ZrTiCSe (space group P-6m2)
functional: WC
remark: doubtful: it includes the strain energy of another functional's geometry
heat of formation: -1.23 eV/atom

N2S2Ti3Zr (space group P3m1)
functional: PBEsol
ρ(300 K): 19.6 μΩ·cm

YZnIn5 (space group P4/mmm)
functional: PET-OMAD-S (machine-learned potential)
arithmetic mean of the Voigt and Reuss shear moduli: 12.14 GPa
VRH Young's modulus: 33.96 GPa
single-crystal elastic constant C11: 64.73 GPa
single-crystal elastic constant C12: 50.11 GPa
single-crystal elastic constant C13: 51.46 GPa
single-crystal elastic constant C33: 68.57 GPa

InGa2AlSb4 (space group Amm2), -3% biaxial strain in the (100) plane
functional: PBEsol
lowest q = 0 optical phonon frequency ν_opt (minus sign if imaginary): 28.31 1/cm

BaBr6KRbSr (space group R3), at the lattice parameters of RbKBaSrI6
functional: LAK
computed direct gap E_g,dir: 4.488 eV

Ge5SSe2Te2 (space group R3m)
functional: PBE0
computed band gap: 0.82 eV

AlGeO3 (space group P-31m)
functional: PBEsol
static relative permittivity: 8.5

c-BN
functional: PET-OMat-S+D3(BJ) (machine-learned potential)
average lattice thermal conductivity at 300 K: 808.6 W/(m K)
mean κ_lat of the monoisotopic crystal at T = 300 K: 1673 W/(m K)
experiment: thermal conductivity 600 W/(m K) (cubic, 300 K)

Al2B3N5 (space group R3m)
functional: HSE06
computed direct gap E_g,dir: 5.190 eV

Cu2GeTe3 (space group Imm2)
functional: r2SCAN+SOC
remark: doubtful: it includes the strain energy of another functional's geometry
heat of formation: -0.11 eV/atom
experiment: Cu2GeTe3 (phase not stated): formation enthalpy -92 kJ/mol (298 K, EMF)

MnNi4Pt (space group Cmmm), [100] axis strained uniaxially by +0.75%
functional: r2SCAN
lowest q = 0 optical phonon frequency ν_opt (minus sign if imaginary): 136.9 1/cm

Al4TaTi (space group Amm2)
functional: PBEsol
atomic volume: 15.7 Å3/atom

Al3Rh3Ni2PdZn3 (space group Imm2)
functional: PBEsol
density: 8.771 g cm⁻³
average distance from each atom to its closest neighbor: 2.523 angstrom
cell parameter a: 4.177 angstrom
length of lattice vector b: 12.53 angstrom
unit cell dimension c: 5.857 angstrom
average distance from Pd to its 8 nearest neighbors: 2.593 angstrom

AlAsGaIn2Sb3 (space group P1), -1% equibiaxial strain in (001)
functional: LDA
ΔE vs. the undeformed cell: 1.507 meV atom⁻¹
mean in-plane stress σ_∥ (positive = tensile): -0.838 GPa

BaHgSe2 (space group Amm2)
functional: PBEsol
S-wave velocity of the polycrystalline material: 1.542 km/s
Θ_D (elastic): 164.6 K

Ba2RuSe6Sr (space group R-3)
functional: HISS
net magnetic moment μ: 0.40 μB/atom

In2Ga3N3Bi2 (space group R3m)
functional: HSE06
atomic volume: 19.0 Å3/atom

Al3InNP3 (space group P3m1)
functional: r2SCAN50
computed band gap: 2.41 eV

Al2B4N5P (space group R3)
functional: PBEsol
remark: without LO-TO splitting
highest phonon wavenumber at q = 0 (without LO–TO splitting): 1199 1/cm

BaSrMg4 (space group F-43m)
functional: MACE-MPA-0 (machine-learned potential)
heat of formation: -0.08 eV/atom

AlGa4P6Sc (space group P3m1)
functional: r2SCAN
computed direct gap E_g,dir: 2.043 eV

D022 TaNi3 (space group I4/mmm), -2.4% biaxial strain in the (100) plane
functional: r2SCAN+SOC
atomic volume: 11.8 Å3/atom
experiment: unstrained TaNi3 (I4/mmm): volume 12.26 Å³/atom (diffraction)

BiBr6CsNa2 (space group R3), -1.2% equibiaxial strain in (0001)
functional: r2SCAN
atomic volume: 35.0 Å3/atom

NW3 (space group P6322)
functional: MACE-MPA-0 (machine-learned potential)
remark: without LO-TO splitting
highest phonon wavenumber at q = 0 (without LO–TO splitting): 419 1/cm